Compound	Symmetry	Case	measured	Functional	Remark	Result
tetragonal BaPbO3	I4/mcm, No. 140	-	-	HSE06	-	computed electronic band gap 0.37 eV
trigonal LaScNi2Sn2	P-3m1, No. 164	-	-	GGA-PBEsol	-	elastic stiffness constant C33 135.2 GPa; elastic stiffness constant C44 49.57 GPa; free-carrier plasma energy averaged over all directions 3.551 eV; Drude plasma frequency for light polarized in the basal plane 3.641 eV; Drude plasma frequency for light polarized along c 3.364 eV; (ρλ)_avg over directions 18.94 10⁻¹⁶ Ω m²
tetragonal ScSi2NbO8	I-4m2, No. 119	-	-	r²SCAN	-	crystallographic density D_x 4.280 g/cm³; avg. NN distance r_NN 1.698 Å; lattice constant a 6.496 Å; lattice constant c 5.921 Å; average distance from the Sc site to its 8 nearest neighbors 2.198 Å
Ga2SbTe4	I4/m	-	-	HSE06	-	heat of formation -0.19 eV per atom
FeB-type HfSi	-	+0.5% (100) biaxial strain	-	MACE-MPA-0 (machine-learned potential)	-	lowest optical phonon frequency at Γ (imaginary shown as negative) 88.59 1/cm
nitratine (NaNO3)	R-3c, No. 167	-	-	HSE06	-	computed electronic band gap 5.20 eV
Ti2Bi	I4/mmm	-	-	LDA	-	electronic DOS in a window of about ±0.2 eV centered on the Fermi energy 1.125 states/eV per atom
tetragonal RbBr2	I4/mmm, No. 139	-	-	HSE06	-	crystallographic density D_x 3.076 g/cm³; avg. NN distance r_NN 2.949 Å; lattice constant a 4.824 Å; lattice constant c 22.76 Å; average first-shell bond length around the Br site 2.697 Å
rhombohedral ordered Mg0.5Zn0.5O	R3m, No. 160	-4.5% uniaxial deformation along [11-20], cell otherwise fixed	-	r²SCAN	-	strain energy 17.85 meV atom⁻¹; uniaxial stress (tension positive) -10.84 GPa
PtRhCu6	P4/mmm	-	-	GGA-PBEsol	-	resistivity ρ at 300 K 7.3 uOhm cm
hexagonal ZnSe	-	-1% (11-20) biaxial strain	unstrained ZnSe (P63mc): volume = 22.39 Å³/atom (diffraction)	LDA	-	V/N 22.0 Å³ per atom
hexagonal ordered Hf2Ga0.5Al0.5N	P-6m2, No. 187	-	-	PET-MAD-S 1.6 (machine-learned potential)	-	Hill shear modulus 113.2 GPa; Hill-averaged Young's modulus 270.7 GPa; elastic stiffness constant C11 286.3 GPa; elastic stiffness constant C12 63.83 GPa; elastic stiffness constant C13 88.78 GPa; elastic stiffness constant C33 281.2 GPa
trigonal ordered Sc0.25Ga0.5Al0.25N	P3m1, No. 156	-	-	r²SCAN	-	average electron effective mass 0.25 m_e
tetragonal Ag2CuIn	P4/mmm, No. 123	-	-	HSE06	-	V/N 17.3 Å³ per atom
Ru2AuGa4	I4/mmm	-	-	HISS+SOC	-	V/N 15.4 Å³ per atom
tetragonal GeSi2	I41/amd, No. 141	-2% [100] uniaxial strain	-	PET-OMat-S (machine-learned potential)	-	lattice thermal conductivity (κ_xx + κ_yy + κ_zz)/3 at 300 K 61.39 W m-1 K-1; κ_ph(300 K) perpendicular to the c axis 70.41 W m-1 K-1; c-axis κ_lat at 300 K 43.37 W m-1 K-1; directionally averaged lattice thermal conductivity at 300 K without isotope scattering 71.01 W m-1 K-1
triclinic ordered MgSiPSb0.5As0.5	P1, No. 1	-	-	r²SCAN	-	heat of formation -0.37 eV per atom
rock-salt PbTe	Fm-3m, No. 225	+3.6% [111] uniaxial strain	unstrained PbTe (rock salt, Fm-3m): band gap = 0.31 eV (300 K)	DD-RSH-CAM	-	computed electronic band gap 0.73 eV
orthorhombic HfCo2In	Immm, No. 71	-	-	r²SCAN	-	crystallographic density D_x 11.39 g/cm³; avg. NN distance r_NN 2.689 Å; mean bond length at the In site for 8-fold coordination 2.690 Å
SnGe3S2Se2	R3m	-1.5% biaxial strain in the (0001) plane, other dimensions held	-	r²SCAN	doubtful: it relaxed to a cell whose proportions differ from the given one's by over 8%; without LO-TO splitting	highest optical phonon frequency at Γ 280 1/cm
trigonal HfTi2In3	P-3m1, No. 164	-	-	PBEsol+SOC	-	computed electronic band gap 0.00 eV
monoclinic Ca4PBiCl2	P2/m, No. 10	-	-	SevenNet-0+D3(BJ) (machine-learned potential)	-	incompressibility 40 GPa
ScSeH	P-6m2	-	-	HSE06	-	average electron effective mass 0.29 m_e
NaCl-type BaO	-	-	-	SevenNet-l3i5 (machine-learned potential)	-	V/N 22.1 Å³ per atom
Mg3CdO4	P-6m2	on the lattice of Mg3ZnO4	-	revPBE0	-	computed direct gap E_g,dir 4.059 eV
tetragonal CaSrZnN2	I4mm, No. 107	-	-	PET-OMat-S (machine-learned potential)	-	Hill shear modulus 39.76 GPa; Hill-averaged Young's modulus 100.5 GPa; elastic stiffness constant C11 122.1 GPa; elastic stiffness constant C12 28.23 GPa; elastic stiffness constant C13 41.83 GPa; elastic stiffness constant C33 190.6 GPa
orthorhombic SrPtSi3	Fmm2, No. 42	-	-	GGA-PBEsol	-	V/N 18.2 Å³ per atom
Ti2S	P63/mmc	-	-	r²SCAN	-	lowest optical phonon frequency at Γ (imaginary shown as negative) 117.1 1/cm
tetragonal HfPd2Ag	I4/mmm, No. 139	-	-	r²SCAN	-	electronic DOS in a window of about ±0.2 eV centered on the Fermi energy 0.358 states/eV per atom; avg. Fermi velocity v_F 5.740 10⁵ m/s
rhombohedral Be3ZnS2Se2	R3m, No. 160	-	-	r²SCAN	-	directionally averaged hole effective mass (harmonic mean) 0.457 m_e
Hf2Ti2SSe7	P3m1	-	-	HSE06+D3(BJ)	-	heat of formation -1.43 eV per atom
In2AlGaNAs3	Cm	-	-	SevenNet-0+D3(BJ) (machine-learned potential)	-	lowest optical phonon frequency at Γ (imaginary shown as negative) 53.59 1/cm